| formula | space group | system | functional | remark | result | measured |
|---|---|---|---|---|---|---|
| PbBrF | P4/nmm | - | r2SCAN+D3 | - | mean atomic volume 22.1 Å³/atom | volume 22.10 Å³/atom (diffraction) |
| tetragonal WSi2 | - | - | HSEsol | - | lattice parameter along the a axis 3.189 angstrom; c 7.768 angstrom | a = 3.212, c = 7.88 Å (tetragonal) |
| huntite-type YAl3(BO3)4 | - | - | MS2 | - | elastic tensor component C33 269 GPa; elastic tensor component C44 73.5 GPa; elastic tensor component C66 101 GPa | C33 270.9 GPa (295 K, ultrasonic pulse-echo), C44 74.9 GPa (295 K, ultrasonic pulse-echo) |
| half-Heusler TiCoSb | F-43m | - | revPBE+D3 | - | lattice parameter along the a axis 5.787 angstrom | a = 5.883 Å (C1b half-Heusler, X-ray powder diffraction) |
| TlSe-type TlInTe2 | - | - | LAK | - | lattice parameter along the a axis 8.979 angstrom; c 7.465 angstrom | a = 8.48, c = 7.189 Å (tetragonal TlSe-type (B37), powder, X-ray diffraction) |
| GdFeO3 | Pnma, No. 62 | - | vdW-DF3-opt2 | - | elastic tensor component C33 262 GPa; elastic tensor component C44 80.6 GPa; elastic tensor component C66 105 GPa | - |
| Na2ZnSn2S6 | Fdd2, No. 43 | - | GGA-PBEsol | - | mean atomic volume 25.1 Å³/atom | volume 25.28 Å³/atom (293 K, diffraction) |
| TiAu2 | I4/mmm | - | B3LYP | - | local spin moment on Ti 0.92 Bohr magnetons | - |
| ZrSiS | P4/nmm, No. 129 | - | GGA-PBEsol | without LO-TO splitting | highest-frequency Γ mode without LO–TO splitting 363 1/cm | highest zone-centre phonon 347 cm⁻¹ (tetragonal PbFCl-type, single crystal, 300 K, Raman spectroscopy) |
| ZrTe3O8 | Ia-3 | - | GGA-PBE | of the electrons alone, at long wavelengths | refractive index 2.14; n_max − n_min 0.000 | - |
| BaSnS2 | P21/c, No. 14 | geometry: r2SCAN-rVV10 | QSGW | - | calculated energy band gap 3.14 eV | band gap 2.4 eV (monoclinic) |
| CoSb3 | Im-3 | - | PBE0 | - | lattice parameter along the a axis 9.003 angstrom | a = 9.039 Å |
| rock-salt SmTe | - | 4f electrons treated as valence | B3LYP | - | calculated energy band gap 1.06 eV | band gap 0.65 eV |
| NbBr5 | P-1 | on the r2SCAN+rVV10 structure | GLLB-SC | - | calculated minimum direct band gap 2.79 eV | - |
| RbBi2 | Fd-3m | - | vdW-DF2 | - | lattice parameter along the a axis 9.967 angstrom | a = 9.586 Å (cubic MgCu2-type Laves phase, time-of-flight neutron powder diffraction) |
| chalcopyrite ZnSiAs2 | I-42d | - | B3LYP | - | electronic dielectric constant 10.6 | electronic permittivity 10.308 (in the basal plane) |
| hexagonal CrH | - | - | GGA-PBEsol | - | local spin moment on Cr 0.00 Bohr magnetons | - |
| Hg3AsS4Br | P63mc, No. 186 | - | LDA | - | calculated minimum direct band gap 1.63 eV | - |
| Td-WTe2 | - | - | B3LYP | it relaxed far from the starting structure | heat of formation -0.10 eV/atom | formation enthalpy -38 kJ/mol (single crystal, 298.15 K, fluorine combustion calorimetry) |
| scacchite (MnCl2) | - | - | r2SCAN+rVV10 | - | calculated energy band gap 3.25 eV | - |
| Cd4As2Br3 | Pa-3, No. 205 | - | B3LYP | - | calculated minimum direct band gap 1.93 eV | - |
| cubic ZrW2O8 | P213, No. 198 | - | r2SCAN+rVV10 | - | lattice parameter along the a axis 9.185 angstrom | a = 9.155 Å (302 K, diffraction) |
| InSb2Se4Br | C2/m, No. 12 | - | revPBE | it relaxed far from the starting structure | lattice parameter along the a axis 26.631 angstrom; unit-cell edge length b 4.090 angstrom; c 18.603 angstrom; angle between the a and c axes 137.09 ° | a = 20.772, b = 4.002, c = 11.939 Å (293 K, X-ray diffraction, on the paper's own axes) |
| Ni3Ti-type ZrPd3 | - | - | RPBE | - | mean atomic volume 16.7 Å³/atom | volume 15.74 Å³/atom (diffraction) |
| fluorite-type AuGa2 | - | - | GGA-PBEsol | - | bulk modulus B 87 GPa | - |
| rock-salt LiH | - | geometry: r2SCAN | RPA | - | heat of formation -0.48 eV/atom | formation enthalpy -90.54 kJ/mol (298.15 K) |
| YAG (Y3Al5O12) | - | - | r2SCAN+D3 | - | elastic tensor component C33 343 GPa; elastic tensor component C44 116 GPa; elastic tensor component C66 116 GPa | C44 115 GPa (garnet, single crystal, 298 K) |
| Hf3Si2 | P4/mbm | - | r2SCANh | - | lattice parameter along the a axis 6.993 angstrom; c 3.673 angstrom | a = 6.982 Å (powder, Debye-Scherrer X-ray diffraction) |
| AuBe5-type ZrNi5 | F-43m | - | MS2 | - | mean atomic volume 12.2 Å³/atom | - |
| rock-salt CaO | Fm-3m | - | HSE06 | - | lattice parameter along the a axis 4.795 angstrom | a = 4.81 Å (face-centred cubic) |
| sulvanite (Cu3VS4) | - | - | r2SCANh | - | highest zone-centre mode frequency (LO/TO splitting included) 471 1/cm | - |
| sillenite Bi12TiO20 | - | - | HSE06 | - | mean atomic volume 16.3 Å³/atom | volume 16.09 Å³/atom (293 K, diffraction) |